## monoclinic MgSbTe$_2$I [C2/m, #12]
DFT (LDA) results
theoretical E$_g$ (direct): 1.246 eV

## orthorhombic ZrIrSi [Pnma, #62]
rev-vdW-DF2 results
D(E) averaged from about 0.4 eV below to about 0.4 eV above E$_F$: 0.529 states/eV per atom

## rhombohedral Ga$_7$Bi$_3$As$_2$Sb$_2$ [R3m, #160]
MS-PBEl results
D(E) averaged from about 0.4 eV below to about 0.4 eV above E$_F$: 0.089 states/eV per atom

## Pt2HfGe2 [I4/mmm]
DFT (LDA) results
D(E) averaged from about 0.2 eV below to about 0.2 eV above E$_F$: 0.458 states/eV per atom

## monoclinic Sn$_4$PbSiN$_2$ [P2/m, #10]
TM results
volume per atom: 19.2 Å³ per atom

## tetragonal ScTaP$_2$ [P4/mmm, #123]
DFT-HSE06 results
theoretical band gap E$_g$: 0.00 eV

## rhombohedral CBrAs [R3m, #160]
MS-B86bl results
remark: doubtful
effective mass of electrons: 1.44 m_0

## fcc Sb
DFT-PBEsol results
volume per atom: 26.2 Å³ per atom
experiment: volume 24.49 Å³/atom (diffraction)